Formula  Symmetry  Case  Functional  Remark  Result  expt.
AuBi2F12  P-1  sheet, 2 layers  rVV10  -  avg. NN distance rNN 2.087 Å; thickness between the outermost atoms 9.020 Å  -
zincblende HgSe  F4̄3m  point defect Pt_Hg, 1 of 16 replaced  DFT-PBEsol  doubtful: the moment doesn't fit the electron count, so bands are partly filled on this k-mesh  total spin magnetic moment of the cell 0.513 μ_B; max. atomic spin moment ms 0.151 μ_B  -
CuAgBrCl3  P1  -  PBEsol+DMFT  -  largest screened d-shell local moment in the paramagnetic phase 0.014 μ_B; instantaneous d-shell moment (maximum over sites) 0.190 μ_B; mass enhancement factor 1.000  -
BiVO4  Pbcn  (010) surface, 11.9 Å film  DFT-PBEsol  -  theoretical energy band gap 2.46 eV  -
orthorhombic Ba-Pt compound Ba₈Pt₅  Amm2  point defect v_Ba⁰ (9-fold site), 26 atoms per supercell  r2SCAN+SOC  -  near-Fermi-level density of states (DOS, window half-width ≈ 0.4 eV) 0.599 states/eV per atom  -
Mn2Pd3  I4/mmm  (101) surface, 9.0 Å film  r2SCAN+rVV10  not the ground state  surface energy 2.02 J/m²  -
orthorhombic MnZn₂N₃ (manganese zinc nitride)  Cmc2₁  (100) surface, 9.4 Å thick layer  r2SCAN+rVV10  not the ground state  IP 4.62 eV  -
hexagonal Sc₂SbSe  P6̄m2  (112̄0) surface, 9.8 Å thick layer  PET-OMat-S (machine-learned potential)  -  surface energy 0.85 J/m²  -
Mg₂SeI₂  -  point defect Sb_Se in a sheet, 1 of 7 replaced  hybrid DFT (HSE06)  -  theoretical largest Eg near the Fermi energy 1.512 eV; theoretical electronic gap between occupied and empty levels 1.387 eV; total spin magnetic moment of the cell 1 μ_B; max. atomic spin moment ms 0.455 μ_B  -
monoclinic Ba-Mg-Sc-Bi compound Ba₂Mg₂ScBi₄  C2/m  (001) surface, 14.4 Å thick layer  r2SCAN+SOC  -  workfunction 2.29 eV  -
rhombohedral TaBiBa₂O₆  -  point defect Te_Bi, 1 of 4 replaced  hybrid DFT (HSE06)  doubtful  theoretical largest Eg near the Fermi energy 1.726 eV  TaBiBa2O6 (R-3): band gap 3.2 eV (film, 40 nm, optical absorption)
tetragonal CaPb₄S₅ (calcium lead sulfide)  I4/m  point defect Ga_Pb, 1 of 12 replaced  PET-MAD-S 1.6+D3(BJ) (machine-learned potential)  -  substitution energy E_sub 1.07 eV  -
monoclinic BaFe₂F₈ (barium iron fluoride)  C2  point defect Cl_F (site 2 of 4), 1 of 24 replaced  mBEEF  -  total spin magnetic moment of the cell 0.004 μ_B; max. atomic spin moment ms 4.248 μ_B  -
Sb2Te3  Fdd2  Sn substituting for Sb, 1 in 12  r2SCAN-L  doubtful: it includes the strain energy of another functional's geometry  substitution energy E_sub -0.33 eV  -
Si2Se  Cmcm  -  r2SCAN+rVV10  -  V/N 22.8 Å^3/atom  -
orthorhombic Ta-W-Mo compound TaW₅Mo₂  Pbam  -  DFT (r2SCAN)  -  unit cell dimension a 6.355 Å; lattice constant b 12.74 Å; length of lattice vector c 3.172 Å  -